r2SCAN gives Cd3AsBr3 [P-4m2] a net magnetic moment of 0.0 μB/atom. r²SCAN, by a search for non-collinear orders gives O3-CrKS2 a net moment with spins free to turn of 3.00 μB per formula unit. r2SCAN predicts that PtPaSi [P3m1] has a density of 12.89 g/cm³, a cohesive energy of 6.60 eV/atom and a states at Fermi level of 0.867 per eV per atom. r2SCAN gives BiPbPd4Dy2 [P4/mmm] (remark: 4f moments left out) a net magnetic moment of 0.0 μB/atom. r²SCAN+U predicts that RuPt3Mn2Li8O16 [P1] (remark: the magnetic order is undecided) has a net magnetic moment of 0.3 μB/atom. r2SCAN predicts that CrNbSi [P-62m] has a net magnetic moment of 0.7 μB/atom. r²SCAN+rVV10 predicts that Bi2TmO4Br [P4/mmm] has a formation energy of -2.3 eV/atom. r²SCAN+U predicts that TcNiF6 [R-3] has a volume of 12 Å³/atom. r2SCAN gives CoHf3B2 [Amm2] a density of 12.18 g/cm³, an energy above competing phases of 82 meV/atom, a cohesive energy of 6.62 eV/atom and a states at Fermi level of 0.54 per eV per atom. r2SCAN predicts that CdSeO3 [R3c] has a density of 5.73 g/cm³ and a cohesive energy of 3.47 eV/atom. a learned potential, quasi-harmonic to first order, on a structure that the potential relaxed and DFT didn't gives Cs4I3Cl [P4/mmm] a mean linear thermal expansion at 300 K by a learned potential of 43.2 10⁻⁶/K, a mean Grüneisen parameter at 300 K by a learned potential of 2.10, a thermal pressure coefficient at 300 K by a learned potential of 2.02 MPa/K, a thermal expansion along a at 300 K by a learned potential of 45.1 10⁻⁶/K, a thermal expansion along b at 300 K by a learned potential of 45.1 10⁻⁶/K and a thermal expansion along c at 300 K by a learned potential of 39.5 10⁻⁶/K. r2SCAN gives TiAg2O3 [Fddd] a volume of 12 Å³/atom. Experiment gives TiAg2O3 (C2/c) a volume of 13.18 Å³/atom (diffraction). PBE gives AlO2H [Pmn21] a volume of 7 Å³/atom. Measurements on it find a volume of 7.05 Å³/atom (diffraction). r²SCAN+rVV10 gives WTa2BaSe6 [P6322] a density of 7.64 g/cm³, an energy above competing phases of 9 meV/atom and a cohesive energy of 5.49 eV/atom. r2SCAN gives KCuHgS2 [I-4m2] a volume of 22 Å³/atom. r2SCAN gives Ta3Th2O11 [Cm] (remark: the magnetic order is undecided) a net magnetic moment of 0.1 μB/atom.